Computed values

| Crystal | Symmetry | Case | Method | Remark | Result | experiment |
|---|---|---|---|---|---|---|
| FeCo₄ | - | film, in (0001) orientation,, ~8 Å slab cut parallel to {111} of the cubic parent structure, with Ni occupying the outermost Co sites | vdW-DF2 | - | mean density of states in a window of roughly ±0.2 eV centred on E_F 1.425 states/eV per atom; near-E_F spin polarization -75.88 %; maximum atom-resolved spin moment 2.623 μ_B | - |
| Ba₂LaNbO₆ | C2/m | Te on the Nb site, site fraction 1/4 | r2SCAN | - | total magnetic moment per cell 1 μ_B; maximum atom-resolved spin moment 0.178 μ_B | - |
| TiPtSe₃Te | P3m1 | neutral interstitial H, 24-site supercell, all Δμ = 0 relative to the elemental phases | vdW-DF | doubtful: it includes the strain energy of another functional's geometry | E_f 1.21 eV | - |
| GeO₂ | C2/m | - | PBEsol | - | isotropic shear modulus μ (Hill approximation) 89.12 GPa; VRH Young's modulus 230.8 GPa; Poisson's ratio from the Hill-averaged bulk and shear moduli 0.295; longitudinal wave speed c_L in a polycrystal 7.253 km/s; transverse sound velocity v_t of the polycrystalline aggregate 3.914 km/s; Debye temperature from elastic wave velocities 604.6 K | GeO2 (amorphous): Young's modulus = 43 GPa, Poisson's ratio = 0.192; GeO2 (amorphous, vitreous): shear modulus = 18.1 GPa (298 K); GeO2 (rutile, P42/mnm): longitudinal speed of sound = 8.56 km/s (298 K), transverse speed of sound = 4.902 km/s (293 K, Hill average of single-crystal elastic constants, ultrasonic pulse), Debye temperature = 773.3 K (293 K, from elastic constants, Hill average of single-crystal elastic constants, ultrasonic pulse) |
| Rb₂NaMnO₄ | P2₁/m | (010)-oriented surface, 5.9 Å thin film | r2SCAN+rVV10 | - | theoretical band-gap energy 1.99 eV | - |
| Au₄Cu₅Zn | C2/m | (110)-oriented surface, 11.2 Å thin film | r2SCAN+SOC | doubtful: it includes the strain energy of another functional's geometry | surface formation energy 1.45 J/m^2 | - |
| VTa₂NbC₄ | R3m | - | PET-MAD-S 1.6 (machine-learned potential) | - | C44 193.3 GPa; Poisson's ratio from the Hill-averaged bulk and shear moduli 0.240; longitudinal wave speed c_L in a polycrystal 6.356 km/s; transverse sound velocity v_t of the polycrystalline aggregate 3.719 km/s; Debye temperature from elastic wave velocities 558.5 K | - |
| NaYCo₄O₈ | F4̄3m | Mn on the Co site, site fraction 1/8 | PBEsol | - | total magnetic moment per cell 2.003 μ_B; maximum atom-resolved spin moment 2.335 μ_B | - |
| AgInTe2 | P21 | - | MACE-MPA-0 (machine-learned potential) | - | mean atomic volume 35.1 Å^3/atom | AgInTe2 (I-42d): volume = 33.02 Å³/atom (diffraction) |
| Ti4Mn4Co4SnGe3 | P-43m | - | HSE06 | - | TiMnCoGe–TiMnCoSn mixing energy (F4̄3m endmembers as reference) 17.13 meV per atom | - |
| CoCuAl₃ | R3m | - | r2SCAN | - | net spin moment 0.34 μB per atom | - |
| AgIn₄ | I4/m | (100)-oriented surface, 10.3 Å thin film | PBEsol | - | E_vac − E_F 4.06 eV | - |
| BaMgH₄ | Cmcm | (110)-oriented surface, 7.9 Å thin film | PBEsol | - | VBM depth below vacuum 3.30 eV | - |
| LuAlSi | Cmcm | (100)-oriented surface, 7.9 Å thin film | N12 | doubtful: it includes the strain energy of another functional's geometry | surface formation energy 1.70 J/m^2 | - |
| CaNi4O8 | R-3m | P substituting for O (site 2 of 2), 3.12% P | r2SCAN+rVV10 | - | total magnetic moment per cell 6.988 μ_B; maximum atom-resolved spin moment 1.689 μ_B | - |
| Mn₃Co₄Pt | P4̄m2 | Fe on the Co site (site 2 of 3), site fraction 1/16 | SevenNet-l3i5 (machine-learned potential) | - | substitution energy -0.13 eV | - |
| CaZn₂GaSi | I4̄m2 | (100)-oriented surface, 8.0 Å thin film | HSE06 | doubtful: it includes the strain energy of another functional's geometry | surface formation energy 0.72 J/m^2 | - |
| Ti7As2S2 | Imm2 | neutral Ti vacancy (3-fold site), 33-atom cell | r2SCAN | - | mean density of states in a window of roughly ±0.4 eV centred on E_F 0.709 states/eV per atom | - |
| BaAu₂SiSe₄ | I222 | neutral Se vacancy, 32-site supercell, all Δμ = 0 relative to the elemental phases | r2SCAN+D3(BJ)-ATM | - | E_f 1.52 eV | - |
| Ti₂AlN MAX phase | - | Se on the N site, site fraction 1/8 | r2SCAN | - | cell parameter a 3.035 angstrom; c lattice constant 13.70 angstrom; ⟨d_NN⟩ (dopant site, 6-fold coordination) 2.322 angstrom; relative change in mean atomic volume 4.502 % | - |
| CdHgS₂ | - | film, in (100) orientation,, around 10 Å thick, {110} surface in the parent cubic setting | sX-LDA | - | VBM depth below vacuum 6.38 eV | - |
| Cr3Si-type Nb₃Rh | - | Sc on the Nb site, site fraction 1/24 | r2SCAN | - | substitution energy 0.07 eV | - |
| WV₂IrO₈ | Imm2 | - | EV93 | - | mean density of states in a window of roughly ±0.4 eV centred on E_F 0.308 states/eV per atom; near-E_F spin polarization 63.77 %; maximum atom-resolved spin moment 1.406 μ_B | - |
| Ti₂CoGa | P4/mmm | (110)-oriented surface, 3.9 Å thin film | PBEsol | - | E_vac − E_F 4.04 eV | - |